[DFT (r2SCAN)] hexagonal WC (P-6m2): volume = 10.4 A^3/atom; vs experiment: volume 10.38 Å³/atom (300 K, diffraction)
[r2SCAN+rVV10] TiSSe (P21/m, monoclinic): minimum optical phonon frequency ω_min at the Γ point (imaginary modes negative) = 34.65 cm^-1
[DFT (r2SCAN)] pyrite-type SnO2 (Pa-3): volume = 11.1 A^3/atom; vs experiment: SnO2 (P42/mnm): volume 11.92 Å³/atom (diffraction)
[hybrid DFT (HSE06)] CdP2 (Pna21, orthorhombic): computed direct band gap = 2.469 eV; vs experiment: CdP2 (P43212): band gap 2.06 eV (single crystal, 300 K)